First-principles data

When hexagonal Hf3 Mo2 N6 W1 (space group P-62m, #189) is calculated with r2SCAN, the DOS within ~0.4 eV of E_F is 0.440 states/eV per atom and the mixing energy relative to HfWN2 and HfMoN2 in the P-6m2 structure is -1.504 meV/atom.
When a 2D sheet of Bi1 Sb1 Te3 is calculated with RPBE (remark: doubtful), the EA is 4.18 eV.
We ran rVV10 on a 2D sheet of rhombohedral Br2 Pb1 (space group R-3m, #166) (2-layer) and found that its EA is 4.52 eV.
When the (001) surface of monoclinic Ag1 Al3 (space group C2/m, #12) (9.6 Å slab) is calculated with PBEsol, the mean NN distance is 2.718 Å, the slab thickness between the outermost nuclei is 8.370 Å and the minimum distance between any two atoms is 2.661 Å.
When orthorhombic Si1 W1 Zr1 (space group Ima2, #46) is calculated with WC (remark: doubtful: it includes the strain energy of another functional's geometry), the formation energy per atom is -0.45 eV per atom.
When rhombohedral C2 Li1 Mo1 (space group R-3m, #166) is calculated with r2SCAN, the volume is 10.6 Å^3/atom.
When an As_S center in tetragonal S1 Se1 Zn2 (space group P-4m2, #115) (1 out of 8) is calculated with PBEsol (remark: doubtful: it includes the strain energy of another functional's geometry), the ΔE_sub is 2.33 eV.
We ran r2SCAN on a Bi_Si center in fluorite-type CoSi2 (1 out of 16) and found that its ΔE_sub is 3.35 eV.
We ran r2SCAN on MnBi2Se4 (space group P-1) (remark: not the ground state) and found that its maximum site-projected spin moment is 4.418 μB. Experimentally, MnBi2Se4 (C2/m) has an ordered moment of 3.45 μB (single crystal, for Mn, 4.2 K, single-crystal neutron diffraction).
We ran PBE+D3(BJ) on monoclinic Hf1 S4 Sn1 (space group C2/m, #12) and found that its volume is 22.3 Å^3/atom.
We ran r2SCAN on Au (space group Im-3m) and found that its average electron speed at the Fermi level is 14.96 10⁵ m/s.
When monoclinic Ge2 Si1 Sn1 (space group Cm, #8) is calculated with GFN1-xTB (tight binding), the transverse elastic wave velocity in the polycrystal is 2.137 km s⁻¹ and the elastic Debye temperature θ_D is 239.8 K.
When a 2D sheet of monoclinic Li2 O3 Te1 (space group C2/c, #15) (1L) is calculated with HSE06@PBE, the calculated energy band gap is 5.29 eV.
When antifluorite Mg2Pb is calculated with revTPSS, the DOS within ~0.4 eV of E_F is 0.161 states/eV per atom.
We ran PBEsol on a sheet of InSb3Se4Te2 and found that its unit-cell parameter a is 4.078 Å, its unit-cell parameter b is 7.029 Å, its mean NN distance is 2.819 Å, its thickness between the outermost atoms is 7.058 Å and its average distance d_avg from Te to the 6 nearest atoms is 3.110 Å.
When a neutral V_N center in rhombohedral C1 N1 Zr2 (space group R-3m, #166) (28-atom cell, μ_i = μ_i(pure element)) is calculated with MACE-MPA-0 (machine-learned potential), the formation enthalpy is 3.35 eV.
We ran LDA on a neutral V_P center (site 3 of 5) in trigonal As1 Ga6 P5 (space group P3m1, #156) (36-atom cell, μ_i = μ_i(pure element)) (remark: doubtful: it includes the strain energy of another functional's geometry) and found that its formation enthalpy is 3.63 eV.
We ran PBE on the (110) surface of chalcopyrite CuAlS2 (space group I-42d, #122) (3.8 Å slab) and found that its EA is 3.32 eV.
We ran PBEsol on the (110) surface of monoclinic GaAlO3 (space group C2/m, #12) (8.7 Å slab) and found that its mean NN distance is 1.793 Å, its slab thickness between the outermost nuclei is 7.988 Å and its minimum distance between any two atoms is 1.750 Å.
When monoclinic Pt1 S2 Se2 Zr1 (space group Pm, #6) is calculated with LDA (remark: doubtful: it includes the strain energy of another functional's geometry), the formation energy per atom is -0.91 eV per atom.
We ran PBE on a neutral Zn-on-Te antisite in CdZnSeTe (space group R3m) (28-atom cell) (remark: doubtful: the moment doesn't fit the electron count, so bands are partly filled on this k-mesh) and found that its calculated maximum gap around the Fermi energy is 0.996 eV and its calculated energy gap between occupied and unoccupied states is 0.000 eV.
When the (11-20) surface of ScInN2 (space group R-3m) (6.5 Å film) is calculated with LDA, the VBM depth below vacuum is 4.67 eV.
We ran PBEsol on a neutral V_Ga center (next to 3 As and 1 Sb) in CuPt-type Ga2AsSb (periodic cell with 28 atoms) and found that its DOS within ~0.4 eV of E_F is 0.302 states/eV per atom.
When a neutral O vacancy (site 4 of 4) in KLaFeTaO6 (space group P4mm) (30-atom cell, from the pure elements) is calculated with AM05 (remark: not the ground state; doubtful: it includes the strain energy of another functional's geometry), the formation enthalpy is 3.63 eV.